Calculations on an Al-on-Ni substitution (site 6 of 8) in intermetallic MnFe3Co4Ni8 [Pmm2] (with 6.25% aluminum) with PBEsol yield an a-axis length of 3.478 Å, a b of 3.544 Å, a cell parameter along the c axis of 13.91 Å, an average nearest-neighbor distance at the 12-coordinate dopant site of 2.499 Å and a ΔV_atom/V_atom of 0.643 %.
Calculations on a (001) slab of magnesium yttrium telluride (MgY4Te5) [I4/m] (9.1 Å slab) with HSE06 yield an electronic DOS in a window of about ±0.2 eV centered on the Fermi energy of 0.467 states/eV per atom.
Calculations on a neutral vacancy on the Pd sublattice (site 3 of 4) in intermetallic FePd9Sn2 [P4/mmm] (24 atoms per supercell) with HSE12s yield a total spin moment per cell of 9.278 μB and a largest atomic spin magnetic moment of 4.076 μB.
Calculations on LuSeO3Cl [Pnma] with HSE06 yield an a-axis length of 7.362 Å, a b of 6.846 Å, a cell parameter along the c axis of 8.639 Å, a mass per unit volume of 5.146 g/cm³, a mean nearest-neighbour (NN) spacing of 1.933 Å and a minimum interatomic distance of 1.663 Å. Experiment gives it a = 7.146, b = 6.818, c = 8.64 Å (on the paper's own axes).